With PBEsol+U, we obtain for GaCd₂LiSe₄ [#121] an average volume per atom of 26 Å³/atom.

Calculations on BiAg₂O₄ [#88] with r2SCAN yield an average volume per atom of 13 Å³/atom.

Calculations on Hf₂ZnO₅ [#63] with PBEsol yield an average volume per atom of 13 Å³/atom.

Calculations on PbIn₂HgCl₄ [#12] with PBEsol (remark: doubtful: it relaxed to a cell whose proportions differ from the given one's by over 8%) yield an average volume per atom of 28 Å³/atom.

Calculations on Zn₂Cd₃MgTe₄S₂ [#8] with PET-OMat-S (machine-learned potential) yield an average volume per atom of 30 Å³/atom.

Calculations on Al₂Cu₃Au [#141] with PBEsol yield an average volume per atom of 13 Å³/atom.

With r2SCAN, we obtain for CoLaC₂ [#38] an average volume per atom of 14 Å³/atom.

With MACE-MPA-0 (machine-learned potential), we obtain for Zn₃CuNb₂ [#194] an average volume per atom of 15 Å³/atom.

With PET-OMat-S (machine-learned potential), we obtain for NiCo₃Ti₂Ge₄ [#21] an average volume per atom of 14 Å³/atom.

Calculations on PdN2O6 [P21/c] with r2SCAN+rVV10 yield an average volume per atom of 12 Å³/atom.

Calculations on HfSc₂Mg [#166] with r2SCAN yield an average volume per atom of 24 Å³/atom.

Calculations on Ga₄PAs₂Sb [#82] with PBEsol yield an average volume per atom of 23 Å³/atom.

Calculations on Cr3Si-type AlNb₃ with LAK yield an average volume per atom of 18 Å³/atom.

With PBEsol, we obtain for TaNb2Al9 [C2/m] an average volume per atom of 16 Å³/atom.

With r2SCAN, we obtain for K5AuI4 [I4/mmm] an average volume per atom of 43 Å³/atom.

Calculations on Zn₃BeTe₃S [#160] with PET-MAD-S 1.6 (machine-learned potential) yield an average volume per atom of 25 Å³/atom.

Calculations on AlGaPtSc [#36] with PBEsol yield an average volume per atom of 17 Å³/atom.

Calculations on beta-MoGe₂ with r2SCAN yield an average volume per atom of 15 Å³/atom. Measurements on MoGe2 (Pnma) find a volume of 15.65 Å³/atom (diffraction).

Calculations on HfBaAs₂O₈ [#12] with PBEsol yield an average volume per atom of 16 Å³/atom.

With HSE06, we obtain for WMg₄Te₃O₁₆ [#5] an average volume per atom of 11 Å³/atom.

Calculations on GeP [#166] with rev-vdW-DF2 yield an average volume per atom of 22 Å³/atom. When GeP (C2/m) is measured, the volume is 20.75 Å³/atom (90 K, diffraction).

With rev-vdW-DF2, we obtain for Cu₃Pt [#69] an average volume per atom of 13 Å³/atom.

With r2SCAN, we obtain for W₃V₈Hf [#156] an average volume per atom of 15 Å³/atom.

With PBEsol, we obtain for NbRu3Ni2Al4 [Amm2] an average volume per atom of 13 Å³/atom.